Computed values

DFT-HSE06 gives cubic KVBr6 (Pa-3) a calculated least direct gap of 1.38 eV.
DFT-HSE06 predicts that orthorhombic LiAu3O2 (Ibam) has a calculated band gap of 1.3 eV.
DFT (LDA) predicts that tetragonal RaBeCl4 (I41/a) has a reflectance at 58.4 nm by TDDFT of 12.9 %, a reflectance at 30.4 nm by TDDFT of 0.35 %, a depth of absorption at 58.4 nm by TDDFT of 9.2 nm, a depth of absorption at 30.4 nm by TDDFT of 172.0 nm and a depth of absorption at 30.4 nm over that at 58.4 nm of 18.7.
r2SCAN+rVV10 predicts that cubic Tl2TiCl6 (Fm-3m) has a net moment of 0.0 μB/atom.
r2SCAN+rVV10 gives rhombohedral ZrBr (zirconium(I) bromide) (R-3m) a density of 5.66 g/cm³, an energy above competing phases of -45 meV/atom, a cohesive energy of 4.91 eV/atom and a states at Fermi level of 0.16 per eV per atom.
r2SCAN+rVV10 predicts that tetragonal KAgMgTe2 (I-4m2) has a net moment of 0.0 μB/atom.
HSE06+D3 gives monoclinic MoO3 (molybdic anhydride) (P21) a net moment of 0.0 μB/atom.
an independent-particle absorption spectrum (r2SCAN, shifted to HSE06's gap) predicts that Sn2Nb2O7 (I41) has a birefringence at 589 nm of 0.026, a refractive index at 589 nm of 3.10 and a calculated height of the onset of absorption above the band gap of 0.02 eV.
DFT-r2SCAN gives monoclinic GeCl2 (germanous chloride) (C2/c) a density-of-states mass of the electrons of 1.10 mₑ, an electron mass in the lightest direction of 0.40 mₑ, an electron mass in the heaviest direction of 4.71 mₑ, an electrons' distance to the next band at their edge of 0.26 eV, a density-of-states mass of the holes of 0.68 mₑ and a hole mass in the lightest direction of 0.39 mₑ.
DFT-r2SCAN gives tetragonal BaRu2Sb2 (I4/mmm) a mean absorption of a small sphere in water from 700 to 1350 nm of 6.7 μm² per μm³ and a mean absorption of a small sphere in water from 400 to 700 nm of 19.0 μm² per μm³.
DFT-r2SCAN gives monoclinic RbNaSiO3 (P21) a largest coupling of a longitudinal thickness vibration of 1.3 %, a largest longitudinal piezoelectric strain coefficient of 6.4 pC/N, a largest longitudinal piezoelectric stress coefficient of 0.34 C/m², a largest transverse coefficient e31,f of a clamped film of 0.51 C/m², a largest longitudinal piezoelectric voltage coefficient of 70.8 mV m/N and a largest harvesting figure e31,f²/ε of 3.0 GPa.
DFT-r2SCAN predicts that Na2O2 (P-62m) (remark: without LO-TO splitting) has a top optical phonon of 861 cm-1. In the lab, it shows a highest zone-centre phonon of 794 cm⁻¹ (powder, Raman).
r2SCAN with independent particles and HSE06's gap gives monoclinic MgIn2Se4 (magnesium indium selenide) (P21/m) (gap: HSE06, wavelength: 1550, thickness: 500) a spread of the onset of absorption between polarisations of 0.22 eV, an absorption coefficient at 1550 nm of 0.00 per μm, a limiting solar efficiency of a film 500 nm thick of 21.4 % and an electronic permittivity by independent particles of 6.31.
DFT-r2SCAN predicts that Pt2Si (I4/mmm) has a plasma energy in r2SCAN of 7.41 eV, a resistivity at 300 K of a square wire 8 nm wide in r2SCAN of 11.3 μΩ cm, a phonon-limited resistivity at 77 K by Ziman's formula in r2SCAN of 0.79 μΩ cm, a rise of the phonon-limited resistivity with temperature at 300 K in r2SCAN of 0.36 % per K, a Drude lifetime of the electrons at 300 K in r2SCAN of 21.2 fs and a ratio of the highest to the lowest resistivity by direction of 1.32.
PBEsol, at 300 K with vibrations gives monoclinic Th2IrGe2 (C2/m) a volume at 300 K with vibrations by PBEsol of 22.28 Å³ per atom.
the Bethe-Salpeter equation for an X-ray absorption spectrum (on r2SCAN's bands) predicts that monoclinic (NS2)(AsF6) (dithionitronium hexafluoroarsenate) (C2/m) has a cross-section at the first peak of the F K edge by the Bethe-Salpeter equation of 1.855 Mb.
DFT-r2SCAN gives cubic Y2PtCu (Fm-3m) a width of the hyperbolic range of photon energy of 0.00 eV, a chroma C* of 17, a lightness L* of 67, a redness a* of 11, a yellowness b* of 13 and a least plasma energy over polarisations of 5.28 eV.
r2SCAN+rVV10 predicts that monoclinic CaTaO2N (calcium tantalum oxynitride) (Cc) has an energy of formation of -2.7 eV/atom.
PET-MAD, harmonic (on a structure that the potential relaxed and DFT didn't) gives rhombohedral Ni3N (trinickel nitride) (R-3c) a lowest optical phonon at Γ (negative if imaginary) by a learned potential of 127 cm⁻¹, a highest phonon at Γ without the LO shift by a learned potential of 628 cm⁻¹, a lowest phonon among the waves that double the cell (negative if imaginary) by a learned potential of 97 cm⁻¹, a most imaginary phonon (negative, or 0 if there is none) by a learned potential of 0 cm⁻¹, a top of the phonon spectrum by a learned potential of 636 cm⁻¹ and a mean phonon frequency by a learned potential of 282 cm⁻¹.
r2SCAN+rVV10 predicts that hexagonal KSnSb (P63mc) has a mean electron mass of 0.25 m_e.
DFT-r2SCAN gives trigonal Li2Ba3CuAs3 (P3m1) an energy of formation of -1.1 eV/atom.
r2SCAN, for the best-conducting or the mean polarisation predicts that In2NbMoS4 (Pmm2) (remark: above a zero of ε1 at 1.57 eV that is too damped to count) has an energy of the lowest plasmon for the best-conducting or the mean polarisation of 8.85 eV.
DFT-PBEsol gives orthorhombic LiSrSnGe (Cmcm) a resistivity at 300 K of a square wire 8 nm wide of 32.8 μΩ cm.
r2SCAN+rVV10, averaged at 300 K predicts that trigonal Sr3H4S5 (P-3m1) has a mean hole mass of 1.56 mₑ.